## AsCd<sub>2</sub>F (R3m), at 2 GPa
LDA results
remark: doubtful: it relaxed to a cell whose proportions differ from the given one's by over 8%
atomic volume: 16 Å3/atom

## KSScTe (R3m)
MACE-MPA-0+D3(BJ) (machine-learned potential) results
atomic volume: 26 Å3/atom

## Cd<sub>2</sub>Cl<sub>3</sub>P<sub>3</sub>Zr<sub>2</sub> (C2/m), under uniaxial strain of +2% in the [001] direction
PET-OMAD-S+D3(BJ) (machine-learned potential) results
atomic volume: 21 Å3/atom

## Fe2PCl (P4mm), +2% uniaxial strain along [110]
rev-vdW-DF2 results
atomic volume: 17 Å3/atom

## LuRu3B2 (P6/mmm), -1.5% biaxial strain in the (0001) plane
PBEsol results
atomic volume: 12 Å3/atom
experiment: unstrained LuRu3B2 (P6/mmm): volume = 12.88 Å³/atom (diffraction)

## ordered Ga<sub>0.25</sub>In<sub>0.75</sub>Sb (Amm2), under uniaxial strain of +1.2% in the [010] direction
PBEsol results
atomic volume: 33 Å3/atom

## Ag<sub>11</sub>CuSn<sub>4</sub> (Pmm2), biaxially strained by +1.2% in the (001) plane
PBE results
atomic volume: 19 Å3/atom

## Ni2GeSi (Pmc21)
PBEsol results
atomic volume: 12 Å3/atom

## ordered Cd<sub>0.2</sub>Zn<sub>0.8</sub>Se (I-4m2), biaxially strained by -3% in the (100) plane
PBE+D3 results
atomic volume: 23 Å3/atom

## ordered CdSe<sub>0.5</sub>Te<sub>0.5</sub> (R3m)
PBE results
atomic volume: 33 Å3/atom

## ordered In<sub>0.5</sub>Al<sub>0.5</sub>N (Pmn2<sub>1</sub>), biaxially strained by -3% in the (001) plane
PBE results
atomic volume: 13 Å3/atom

## C<sub>4</sub>Mo<sub>3</sub>Ti (C2/m), biaxially strained by -1% in the (001) plane
PBEsol results
atomic volume: 10 Å3/atom